Cs2Ag2TiS4 [C222]; rSCAN; volume: 28 Å³/atom; vs lab value: Cs2Ag2TiS4 (P42/mcm): volume = 27.35 Å³/atom (153 K, diffraction)
NiAuTe [P4/nmm]; DFT-HSE06; theoretical band gap: 0.0 eV